DFT results

* monoclinic ordered Mg0.5Zn0.5O(010) surface (space group C2/m, monoclinic), 4.5 Å film: HSE (remark: doubtful: the step to a band edge, which was taken from another method's bands, may not hold here) calculated energy gap 1.63 eV [experiment: Mg0.5Zn0.5O (alloy, P63mc): band gap 4.5 eV (film)]
* tetragonal germanium (Ge) (space group I4_1/amd, tetragonal), neutral oxygen interstitial (O_i), under +0.5% of biaxial strain in the (001) plane, 32-atom cell, from the pure elements: LDA (remark: doubtful: it includes the strain energy of another functional's geometry) energy of formation -1.66 eV
* rhombohedral ordered Ga0.5Al0.5P0.5Sb0.5(11-20) surface (space group R3m, rhombohedral), 6.2 Å film: GGA-PBE EA 4.84 eV
* orthorhombic HgCd2SeTe2(010) surface (space group Imm2, orthorhombic), 4.6 Å film: GGA-PBE ⟨d_NN⟩ 2.710 Å, slab thickness between the outermost nuclei 3.147 Å, minimum distance between any two atoms 2.615 Å